Calculated properties

According to r2SCAN, bismuth selenite in P2_1/c, monoclinic has a cell volume per atom of 16 A^3/atom. When it is measured, the volume is 15.25 Å³/atom (293 K, diffraction).
At the r2SCAN level, a configurationally random alloy of Ni0.233Fe0.767Al in Pm-3m, cubic (remark: The cell didn't keep the structure that is given, since it was strained by 5%, so its values are those of a distorted form) shows a cell volume per atom of 12 A^3/atom.